Computed values

Task: estimate the r2SCAN result for NiMo3 (Cmmm).
Answer: atomic volume 14.3 A^3/atom

Q: What does r2SCAN give for AlGa3NAs3 (Pm) (remark: without LO-TO splitting)?
A: The ω_max(Γ) is 635 cm⁻¹.

Task: estimate the r2SCAN result for Al4Cu (R-3m).
Answer: D(E) averaged from about 0.2 eV below to about 0.2 eV above E_F 0.348 states/eV per atom

Task: estimate the PBEsol result for Co4RhTa (F-43m).
Answer: E_form -0.19 eV atom⁻¹

Task: estimate the TM result for NiRu2 (P-3m1) (biaxially strained by +0.8% in the (0001) plane).
Answer: D(E) averaged from about 0.2 eV below to about 0.2 eV above E_F 1.437 states/eV per atom, average Fermi velocity 3.532 10⁵ m/s, energy relative to the unstrained structure 3.043 meV atom⁻¹ and half-trace of the in-plane stress tensor (compression negative) 5.054 GPa

Q: What does rVV10 give for SnSb4Te7 (P-3m1) (remark: without LO-TO splitting)?
A: The ω_max(Γ) is 155 cm⁻¹.

Q: What does PBEsol give for GaBP2 (P-4m2)?
A: The elastic constant C33 is 228.3 GPa, the elastic constant C44 is 100.5 GPa, the ν_H is 0.211, the Vickers hardness (empirical model) is 12.67 GPa, the longitudinal wave velocity of the polycrystalline aggregate is 7.738 km s⁻¹ and the aggregate shear-wave velocity V_S is 4.684 km s⁻¹.

Q: What does rev-vdW-DF2 give for CdCa4SrSe6 (C2/m)?
A: The atomic volume is 26.6 A^3/atom.

Task: estimate the PBEsol on HSE06 bands+SOC result for GaInSc2N4 (Amm2).
Answer: directionally averaged electron mobility at 300 K 683.0 cm²/Vs, μ_e along the stress axis at 300 K 711.0 cm²/Vs, μ_n (⊥ stress, avg., 300 K) 669.0 cm²/Vs, μ_p at 300 K (isotropic average) 43.72 cm²/Vs, μ_h along the stress axis at 300 K 44.60 cm²/Vs and mean hole mobility transverse to the applied stress at 300 K 43.28 cm²/Vs

Task: estimate the r2SCAN result for MgNi2Nb (P4/mmm).
Answer: E_form -0.11 eV atom⁻¹

Task: estimate the PET-OMat-S+D3(BJ) (machine-learned potential) result for GaPSiS (P3m1).
Answer: E_form -0.42 eV atom⁻¹

Q: What does HSE06 give for NiAgGaAl (F-43m) (remark: doubtful: it includes the strain energy of another functional's geometry)?
A: The E_form is -0.18 eV atom⁻¹.

Q: What does rMS-RPBEl give for CoIr2Ru2 (Immm) (remark: doubtful: it includes the strain energy of another functional's geometry)?
A: The E_form is 0.05 eV atom⁻¹.

Task: estimate the LAK result for Ga2Ti6C (P4/mmm) (-1% [001] uniaxial strain).
Answer: D(E) averaged from about 0.2 eV below to about 0.2 eV above E_F 0.932 states/eV per atom

Task: estimate the MACE-MPA-0 (machine-learned potential) result for ZrNiSi (I4/mmm).
Answer: atomic volume 15.2 A^3/atom

Task: estimate the PET-MAD-S 1.6 (machine-learned potential) result for Sn2PbMgTe4 (P2/m).
Answer: lowest zone-center optical phonon frequency (negative if imaginary) 28.07 cm⁻¹

Task: estimate the OFR2 result for ZrMoSe3Te (P3m1) (-1% biaxial strain in the (0001) plane).
Answer: D(E) averaged from about 0.2 eV below to about 0.2 eV above E_F 0.406 states/eV per atom

Q: What does r2SCAN+rVV10 give for In4Si3GeO14 (Pm) (remark: doubtful)?
A: The orientationally averaged effective hole mass (harmonic average) is 4.112 m_0.

Q: What does r2SCAN+rVV10 give for SnRu3Sc2 (C2/m)?
A: The D(E) averaged from about 0.4 eV below to about 0.4 eV above E_F is 0.736 states/eV per atom.

Q: What does OFR2 give for Cu2Au3 (C2/m)?
A: The E_form is -0.02 eV atom⁻¹.

Q: What does HSE06 give for HgZn2PI3 (Pm)?
A: The electron effective mass m* is 0.21 m_0.

Q: What does PBEsol give for AlB2-type CrB2 (P6/mmm)?
A: The atomic volume is 7.4 A^3/atom.
In the lab, it shows a volume of 7.82 Å³/atom (diffraction).

Task: estimate the r2SCAN result for Ni2RhAl (P4/mmm) (remark: without LO-TO splitting).
Answer: ω_max(Γ) 335 cm⁻¹

Task: estimate the r2SCAN result for delafossite CoPtO2 (applied [0001]–[11-20] shear of +1.5%).
Answer: electron-phonon resistivity at 300 K 3.4 uOhm cm
In experiments on unstrained CoPtO2 (delafossite 3R, R-3m), the resistivity is 1.8 μΩ cm (single crystal, in the basal plane, 295 K, electrical transport).

Task: estimate the rVV10 result for Sn2MoS6 (R-3).
Answer: lowest zone-center optical phonon frequency (negative if imaginary) -113.4 cm⁻¹

Task: estimate the r2SCAN result for Zn2HgCdS4 (Cm) (-1.5% [010] uniaxial strain) (remark: without LO-TO splitting).
Answer: ω_max(Γ) 319 cm⁻¹

Q: What does r2SCAN give for Ba3SrBr4I4 (I4mm)?
A: The orientationally averaged effective hole mass (harmonic average) is 1.052 m_0, the largest normal-mode wavenumber at the simulation cell's Brillouin-zone center is 143.0 cm⁻¹ and the ΔH_mix relative to BaBrI (P4/nmm) and SrBrI (P4/nmm) is 3.512 meV atom⁻¹.

Q: What does PBEsol give for AgAu3Al (Cm)?
A: The atomic volume is 16.5 A^3/atom.

Q: What does HSE06 give for GaCu3Ba2 (Pmm2)?
A: The lowest zone-center optical phonon frequency (negative if imaginary) is 61.10 cm⁻¹.

Q: What does PBEsol give for CdZnS2 (Pmc21)?
A: The atomic volume is 21.8 A^3/atom.

Q: What does r2SCAN give for Zr2CP (P4/mmm)?
A: The bulk modulus B is 174 GPa.

Q: What does HSE06 give for Hf2ZnN (R-3m) (-2.4% biaxial strain in the (0001) plane)?
A: The calculated band-gap energy is 0.00 eV.